Calculated properties

Calculations on CoNi4Si10 (R-3m) ((0001) in-plane biaxial strain of -2.4%) with LDA yield a density of states within about 0.4 eV of the Fermi level of 0.223 states/eV per atom, an energy relative to the unstrained cell of 16.90 meV/atom and a mean in-plane stress, positive in tension of -9.040 GPa.
With r2SCAN+rVV10, we obtain for pentaniobium trisilicide (I4/mcm) a density of states within about 0.4 eV of the Fermi level of 0.385 states/eV per atom.
Calculations on ZnFeGa4O8 (F-43m) (under 9 GPa) with PBEsol (remark: doubtful) yield a density of states within about 0.4 eV of the Fermi level of 0.205 states/eV per atom and a spin polarisation near the Fermi level of -95.26 %.
Calculations on RbAg4In6 (P-6m2) with PBEsol yield a density of states within about 0.4 eV of the Fermi level of 0.320 states/eV per atom.
With PBEsol, we obtain for NaVO2 (C2/m) a density of states within about 0.4 eV of the Fermi level of 0.548 states/eV per atom and a largest spin moment on one atom of 1.482 μB. Experiment gives NaVO2 (C2/m) an ordered moment of 0.98 μB (powder, for V).
With rVV10, we obtain for Ge2SbAlTe5 (P3m1) a density of states within about 0.4 eV of the Fermi level of 0.208 states/eV per atom.
Calculations on Be12Ni (I4/mmm) with WC (remark: doubtful: the average over energy may be far from the value at the Fermi level itself, and can even change the other way) yield a density of states within about 0.4 eV of the Fermi level of 0.179 states/eV per atom.
Calculations on Pb5Ge2Si5 (Pmm2) with PBE yield a density of states within about 0.4 eV of the Fermi level of 0.178 states/eV per atom.
Calculations on arsenic (Cmce) with SCAN yield a density of states within about 0.4 eV of the Fermi level of 0.080 states/eV per atom.
With LDA, we obtain for Cr5Se8 (P-3m1) (at 2 GPa) a density of states within about 0.4 eV of the Fermi level of 0.482 states/eV per atom, a spin polarisation near the Fermi level of 69.32 % and a largest spin moment on one atom of 3.142 μB.
With r2SCAN+rVV10, we obtain for W2Ni3Si (P63/mmc) (-1.5% uniaxial strain along [0001], other dimensions held) a density of states within about 0.4 eV of the Fermi level of 0.849 states/eV per atom, an energy relative to the unstrained cell of 4.790 meV/atom and a uniaxial stress, positive in tension of -8.830 GPa.
With PBE, we obtain for TaW2MoS8 (Pmm2) (+2.25% shear deformation between [100] and [001]) a density of states within about 0.4 eV of the Fermi level of 0.211 states/eV per atom.